Calculated properties

Ti2CrSn4 (space group P-1); DFT-r2SCAN; largest atomic moment 3.42 μB; magnetisation 0.00 T; size of the spin polarisation at Fermi level 0.00 %; lead of parallel spins over the best other order -204 meV per magnetic atom
ZrMnFe (space group Amm2, No. 38); DFT-r2SCAN; largest atomic moment 3.12 μB; magnetisation 0.72 T; size of the spin polarisation at Fermi level 10 %; lead of parallel spins over the best other order -34 meV per magnetic atom
Ga2RuO5 (space group Pc, No. 7); DFT-r2SCAN; largest atomic moment 1.00 μB; magnetisation 0.00 T; lead of parallel spins over the best other order -69 meV per magnetic atom
Cs13Fe17O32 (space group I-4, No. 82); r2SCAN+U; largest atomic moment 3.83 μB; magnetisation 0.85 T
Sr2YMnO5 (space group P4/nmm, No. 129); r2SCAN+U; largest atomic moment 3.13 μB; magnetisation 0.00 T; lead of parallel spins over the best other order -18 meV per magnetic atom
AlCr7O12 (space group R3, No. 146); r2SCAN+U; largest atomic moment 2.44 μB; magnetisation 0.18 T; lead of parallel spins over the best other order -47 meV per magnetic atom
MnCo5Al6 (space group Cmmm, No. 65); DFT-r2SCAN; largest atomic moment 3.14 μB; magnetisation 0.14 T; size of the spin polarisation at Fermi level 50 %; lead of parallel spins over the best other order 10 meV per magnetic atom
Zr2Mn3Au (space group P6_3/mmc, No. 194); DFT-r2SCAN; largest atomic moment 3.52 μB; magnetisation 0.85 T; size of the spin polarisation at Fermi level 5 %; lead of parallel spins over the best other order 41 meV per magnetic atom
Sr2Mo2O7 (space group R3m, No. 160); DFT-r2SCAN; largest atomic moment 0.60 μB; magnetisation 0.16 T; size of the spin polarisation at Fermi level 100 %; lead of parallel spins over the best other order 10 meV per magnetic atom
CmPS3 (space group P2_1/c, No. 14); r2SCAN+rVV10; largest atomic moment 6.68 μB; magnetisation 0.00 T; lead of parallel spins over the best other order -4 meV per magnetic atom
NiIrCl5 (space group C2/c, No. 15); r2SCAN+U+rVV10 (remark: the magnetic order is undecided); largest atomic moment 1.67 μB; magnetisation 0.16 T; lead of parallel spins over the best other order 0.0 meV per magnetic atom
Ba2PdMoTe4 (space group P4_2/mcm, No. 132); DFT-r2SCAN; largest atomic moment 1.51 μB; magnetisation 0.09 T; size of the spin polarisation at Fermi level 68 %; lead of parallel spins over the best other order 24 meV per magnetic atom
Sc4ZrN2 (space group R3m, No. 160); DFT-r2SCAN; largest atomic moment 0.33 μB; magnetisation 0.06 T; size of the spin polarisation at Fermi level 18 %; lead of parallel spins over the best other order 9 meV per magnetic atom
PrCoO3 (space group Cmcm, No. 63); r2SCAN+U (remark: 4f moments left out); largest atomic moment 2.78 μB; magnetisation 0.00 T; lead of parallel spins over the best other order -36 meV per magnetic atom
hexagonal FeGe (space group P6/mmm, No. 191); DFT-r2SCAN (remark: the magnetic order is undecided); largest atomic moment 2.34 μB; magnetisation 0.00 T; size of the spin polarisation at Fermi level 0.00 %; lead of parallel spins over the best other order -1 meV per magnetic atom; vs observed: ordered moment 1.6 μB (single crystal, for Fe, 4.2 K, single-crystal neutron diffraction); FeGe (B20, P213): saturation moment per atom 0.5 μB (bulk, field-saturated helimagnet)
VRh (space group Pm-3m); r2SCAN+rVV10; largest atomic moment 1.49 μB; magnetisation 0.83 T; size of the spin polarisation at Fermi level 76 %; lead of parallel spins over the best other order 15 meV per magnetic atom
Nb5Fe3 (space group Cmmm, No. 65); DFT-r2SCAN; largest atomic moment 2.25 μB; magnetisation 0.35 T; size of the spin polarisation at Fermi level 27 %; lead of parallel spins over the best other order 9 meV per magnetic atom
FeBSe3 (space group Pmn2_1, No. 31); r2SCAN+rVV10; largest atomic moment 2.80 μB; magnetisation 0.00 T; lead of parallel spins over the best other order -173 meV per magnetic atom
YSnVS5 (space group P2_1/m, No. 11); r2SCAN+rVV10; largest atomic moment 1.75 μB; magnetisation 0.00 T; size of the spin polarisation at Fermi level 0.00 %; lead of parallel spins over the best other order -9 meV per magnetic atom
KMnAs (space group P4/nmm, No. 129); DFT-r2SCAN; largest atomic moment 4.09 μB; magnetisation 0.00 T; lead of parallel spins over the best other order -369.6 meV per magnetic atom; vs observed: ordered moment 4.03 μB (for Mn, at 14 K, by neutron diffraction)
Ti5Co2ZnC5 (space group P4/mmm, No. 123); DFT-PBEsol (remark: the magnetic order is undecided); largest atomic moment 0.93 μB; magnetisation 0.17 T; size of the spin polarisation at Fermi level 46 %; lead of parallel spins over the best other order 0.0 meV per magnetic atom
La2CuTiO6 (space group C2/c, No. 15); DFT-HSE06; largest atomic moment 0.68 μB; magnetisation 0.00 T; lead of parallel spins over the best other order -125 meV per magnetic atom
NdMnGe (space group P4/nmm, No. 129); DFT-r2SCAN (remark: 4f moments left out); largest atomic moment 3.90 μB; magnetisation 0.00 T; size of the spin polarisation at Fermi level 0.00 %; lead of parallel spins over the best other order -171 meV per magnetic atom; vs observed: ordered moment 3.17 μB (for Mn, 2 K, neutron powder diffraction)
YMnInO5 (space group Pnma, No. 62); r2SCAN+U; largest atomic moment 2.64 μB; magnetisation 0.37 T; lead of parallel spins over the best other order 1 meV per magnetic atom